Calculated properties

## LaPt8As2 in C2/m
linear response in r2SCAN results
electron-phonon coupling λ in r2SCAN: 0.38

## Pr7Pt3 in P63mc
linear response in r2SCAN results
electron-phonon coupling λ in r2SCAN: 0.64

## HfZrN<sub>2</sub> in P4/mmm
linear response in r2SCAN results
electron-phonon coupling λ in r2SCAN: 0.89

## YPdGa in Pnma
linear response in r2SCAN results
electron-phonon coupling λ in r2SCAN: 0.51

## ScNi<sub>3</sub>B<sub>2</sub> in Imma
linear response in r2SCAN results
electron-phonon coupling λ in r2SCAN: 0.31

## In3Te2 in R-3m
linear response in r2SCAN results
electron-phonon coupling λ in r2SCAN: 0.49

## ThGeS in I4/mmm
linear response in r2SCAN results
electron-phonon coupling λ in r2SCAN: 0.86

## Sc<sub>2</sub>Pt<sub>3</sub>Al<sub>5</sub> in Cmc2<sub>1</sub>
linear response in r2SCAN results
electron-phonon coupling λ in r2SCAN: 0.43

## Sc<sub>8</sub>Ni<sub>2</sub>Rh in C2/m
linear response in r2SCAN results
electron-phonon coupling λ in r2SCAN: 0.40

## ScZr3 in P63/mmc
linear response in r2SCAN results
electron-phonon coupling λ in r2SCAN: 0.44

## Zr<sub>2</sub>GeAs<sub>3</sub> in P-4m2
linear response in r2SCAN results
electron-phonon coupling λ in r2SCAN: 0.50

## Ca<sub>2</sub>NiPd<sub>2</sub> in Cmce
linear response in r2SCAN results
electron-phonon coupling λ in r2SCAN: 0.16

## PtTe in R-3m
linear response in r2SCAN results
electron-phonon coupling λ in r2SCAN: 0.42

## TiGaGe in Cmcm
linear response in r2SCAN results
electron-phonon coupling λ in r2SCAN: 0.41

## LaIrSi3 in I4mm
linear response in r2SCAN results
electron-phonon coupling λ in r2SCAN: 0.43
expt.: electron–phonon coupling constant 0.41 (BaNiSn3-type tetragonal, ceramic, by McMillan's formula, McMillan inversion of heat capacity data)

## ThSbTe in P4/nmm
linear response in r2SCAN results
electron-phonon coupling λ in r2SCAN: 0.37

## RhPd3Bi8 in P2/m
linear response in r2SCAN results
electron-phonon coupling λ in r2SCAN: 0.43

## ThAuSi in P-6m2
linear response in r2SCAN results
electron-phonon coupling λ in r2SCAN: 1.17

## LaPt<sub>3</sub>Si in P4mm
linear response in r2SCAN results
electron-phonon coupling λ in r2SCAN: 0.57

## Sr<sub>2</sub>Al<sub>7</sub>Ge in P4mm
linear response in r2SCAN results
electron-phonon coupling λ in r2SCAN: 0.48

## Pt<sub>7</sub>InGe<sub>2</sub> in I4/mmm
linear response in r2SCAN results
electron-phonon coupling λ in r2SCAN: 0.35

## 211 MAX phase Nb<sub>2</sub>AlC
linear response in r2SCAN results
electron-phonon coupling λ in r2SCAN: 0.35

## rock-salt tin arsenide
linear response in r2SCAN results
electron-phonon coupling λ in r2SCAN: 0.55
expt.: electron–phonon coupling constant 0.66 (single crystal, by McMillan's formula, inverted McMillan equation from Tc and calorimetric Debye temperature)

## ScIn<sub>2</sub>S<sub>4</sub> in R-3m
linear response in r2SCAN results
electron-phonon coupling λ in r2SCAN: 1.12